CdClInS2 (#10) / DFT (LDA) / mean atomic volume 23 Å³ per atom
RhCu (P-6m2) / SevenNet-l3i5 (machine-learned potential) (remark: without LO-TO splitting) / ω_max(Γ) 246 cm-1
ordered PtS0.75Se1.25 (#156), (0001)-plane biaxial strain: -1.2% / rev-vdW-DF2 / density of states within about 0.4 eV of the Fermi energy 0.235 states/eV per atom / strain energy per atom 2.868 meV atom⁻¹ / average in-plane stress (tensile positive) -2.001 GPa
B2Nb2Ta (#127), (001)-plane biaxial strain: +4.5% / vdW-DF-C09 / density of states within about 0.2 eV of the Fermi energy 0.350 states/eV per atom
BGaP2 (#160), (0001)-plane biaxial strain: -1% / PET-OMAD-S (machine-learned potential) (remark: without LO-TO splitting) / ω_max(Γ) 709 cm-1
ordered W0.5Mo0.5O3 (#6) / LAK / calculated smallest direct gap 2.764 eV
HfTiC (R3m), +1.5% biaxial strain in the (10-10) plane / DFT-PBE / density of states within about 0.2 eV of the Fermi energy 0.633 states/eV per atom / mean carrier speed at the Fermi energy 3.056 10⁵ m/s / strain energy per atom 5.784 meV atom⁻¹ / average in-plane stress (tensile positive) 3.984 GPa
CsRbCd2F6 (Fm-3m), -2% uniaxial strain along [111] / PET-OMat-S (machine-learned potential) / strain energy per atom 1.197 meV atom⁻¹ / σ_uniaxial (tensile > 0) -1.017 GPa
AsMoP (#8) / DFT-r2SCAN / mean atomic volume 16 Å³ per atom
MoSi6W2 (#21), (010)-plane biaxial strain: -2.4% / DFT (LDA) / lowest zone-center optical phonon frequency (negative if imaginary) 161.8 cm-1
PdSi3Ti2V2 (#6), [001] axis strained uniaxially by +1% / DFT-r2SCAN / lattice parameter along the a axis 5.115 Å / b lattice parameter 3.585 Å / cell length c 6.391 Å / mass density 5.512 g/cm^3 / average nearest-neighbour interatomic distance 2.458 Å / minimum first-shell distance around Pd 2.352 Å
TiW4 (#12) / DFT-PBEsol / density of states within about 0.2 eV of the Fermi energy 0.615 states/eV per atom / intraband plasma frequency ω_p (isotropic average) 5.959 eV / orientationally averaged ρλ figure of merit 9.260 10⁻¹⁶ Ω m²
BaCd3Se4 (#221) / DFT-PBE / mean atomic volume 28 Å³ per atom
C3Ge2Si4Sn (#119) / GFN1-xTB (tight binding) / density of states within about 0.2 eV of the Fermi energy 0.100 states/eV per atom
CMoN3TaTi2 (#156), in the unit cell of TaMoW2CN3 / DFT-PBE / total density of states (TDOS) at E_F 0.504 states/eV per atom / spin polarization P close to the Fermi level -4.01 % / highest spin magnetic moment among all atomic sites 0.381 μ_B
ZnCo2Ge (Fm-3m), on the lattice of FeCo2Ge / DFT-PBE (remark: without LO-TO splitting) / ω_max(Γ) 238 cm-1
NTiW (#156) / DFT-r2SCAN / mean atomic volume 12 Å³ per atom
GaSn3 (#225) / DFT (LDA) / mean atomic volume 24 Å³ per atom
Sb2Se2Te, sheet / DFT-r2SCAN (remark: without LO-TO splitting) / ω_max(Γ) 198 cm-1
LaTaO4 (P-4m2) / DFT-PBE / mean atomic volume 13 Å³ per atom; vs expt.: LaTaO4 (Cmc21): volume 13.70 Å³/atom (diffraction)
Al3N6Sc2Y (#12) / DFT (LDA) / calculated smallest direct gap 1.699 eV
CdZn2O3 (Imm2), +1.5% biaxial strain in the (001) plane / HSE06@PBE / calculated E_gap 1.7 eV
Ir2NiPtSi4 (#6) / PET-OMat-S (machine-learned potential) / mean atomic volume 14 Å³ per atom
MnSb2Se2Te2, sheet / DFT-r2SCAN / directionally averaged hole effective mass (harmonic mean) 0.356 mₑ / highest spin magnetic moment among all atomic sites 4.320 μ_B